Simulation summary

Crystal & Space group & System & Theory & Remark & Result & measured \\
\hline
NiMnF6 & R-3 & - & HSE & - & calculated direct band gap 4.51 eV; density ρ 3.86 g/cm³; signed distance to the hull of all other phases (positive above) -74 meV/atom & - \\
Mg3ZnTe4 & Pmn21 & - & r²SCAN+rVV10 & - & calculated band gap E_g 2.72 eV & - \\
AgCuHgGeTe4 & #82 & - & HSE & - & total magnetic moment per atom 0.00 μ_B/atom & - \\
(001) Ru5Ir7 surface & #8 & - & r²SCAN & - & surface energy γ 3.20 J m⁻² & - \\
Ag2GeTeS2 & #36 & - & r²SCAN+rVV10 & - & E_form -0.19 eV per atom & - \\
Sr2Ag5Sn3 & #72 & neutral Sr vacancy (VSr) & r²SCAN & - & change in net magnetic moment per vacancy 0.00 Bohr magnetons & - \\
Sc4BSe3 & R-3m & - & r²SCAN & - & E_form -1.45 eV per atom & - \\
Dy3Cu2Ga3 & #63 & - & r²SCAN & 4f moments left out & total magnetic moment per atom 0.00 μ_B/atom & - \\
wolframite-type magnesium tungstate & - & - & r²SCAN+U, at 300 K with vibrations & - & r2SCAN+U volume at 300 K including vibrational effects 11.06 Å³/atom & volume = 11.00 Å³/atom (diffraction) \\
C15 CaIr2 & Fd-3m & (111) surface & r²SCAN & on (111), next to Ir & ΔE‡_diss(N2*, r²SCAN) 2.03 eV; kinetic barrier to dissociative adsorption of N2 gas with the r2SCAN meta-GGA 0.56 eV; E_TS(N2 dissociation, r²SCAN) 0.563 eV & - \\
VFeCoSi & F-43m & (110) surface & r²SCAN & - & energy of oxygen adsorption with the regularized-restored SCAN (r²SCAN) functional -1.806 eV & - \\
Ca5Mg & #189 & - & r²SCAN & - & E_form 0.01 eV per atom & - \\
Ag2Ga2TeS3 & #5 & - & r²SCAN+rVV10 & - & V/N 23.1 Å³/atom & - \\
ScZr2Sb & P42/mmc & - & r²SCAN & - & V/N 22.2 Å³/atom & - \\
Zn12GeSi5O24 & #1 & - & r²SCANh & - & calculated band gap E_g 4.33 eV & - \\
Li2SnN2 & #122 & - & r²SCAN & - & K_0 87 GPa & - \\